Simulation summary

an optimally tuned hybrid with spin-orbit coupling gives ZnMo2O7 [P21] a calculated Eg of 5.9 eV. HSEsol predicts that Cs2HgIBr3 [P21/m] has a calculated Eg of 3.5 eV. PBEsol predicts that Th5AsS4 [Immm] has a calculated Eg of 0.0 eV. an optimally tuned hybrid with spin-orbit coupling predicts that InGaO2 [Ima2] has a calculated Eg of 1.0 eV. HSE06 with spin-orbit coupling predicts that TlCuHfS3 [Cmcm] has a calculated Eg of 1.7 eV. HSE06+D3 predicts that Cu7FeV8O32 [C2/m] has a calculated Eg of 1.5 eV. HSE06 gives Cu2BeGeTe4 [I-4] a calculated Eg of 0.7 eV. HSE06 gives Ba8GaRh7F40 [P-1] a calculated Eg of 2.7 eV. DD-r²SCANH with spin-orbit coupling gives LaAlGe2O7 [P21/c] a calculated Eg of 7.0 eV. HSE06 gives Cs2Ga3(As3O10)(AsO4)2 [C2/c] a calculated Eg of 4.8 eV. r²SCAN+rVV10 gives GdTiO3 [Pnma] a calculated Eg of 0.1 eV. G0W0 with spin-orbit coupling gives Ca2YBiO6 [P21/c] a calculated Eg of 4.4 eV. Measurements on Tl2HgSnSe4 (I-42m) find a band gap of 1.26 eV. HSE06 predicts that Tl2HgSnSe4 [I-42m] has a calculated Eg of 1.3 eV. r²SCAN gives MnIn31P32 [P-43m] a calculated Eg of 0.0 eV. HSE06 predicts that ilmenite-type ZnMnO3 has a calculated Eg of 3.5 eV. HSE06 predicts that InNbO3 [C2/m] has a calculated Eg of 2.5 eV. HSE06 gives CrHf7Zr8O32 [I-42m] a calculated Eg of 4.1 eV. HSE06 predicts that BaCaSn [Pnma] has a calculated Eg of 0.6 eV. HSE06 gives KCdBr3 [C2/c] a calculated Eg of 2.7 eV. HSE06+D3 gives Cu2HgSiTe4 [I-42m] a calculated Eg of 0.9 eV. r²SCANh gives melilite-type Ba2CoSi2O7 a calculated Eg of 4.0 eV. Measurements on CuGaS2 (I-42d) find a band gap of 2.4 eV (chalcopyrite, 300 K). DD-r²SCANH with spin-orbit coupling gives chalcopyrite copper gallium disulfide [I-42d] a calculated Eg of 2.2 eV. r²SCAN+U predicts that ZrMoO4 [I41/amd] has a calculated Eg of 2.8 eV. HSEsol gives Ba16Ti7GeSe32 [Cm] a calculated Eg of 2.7 eV.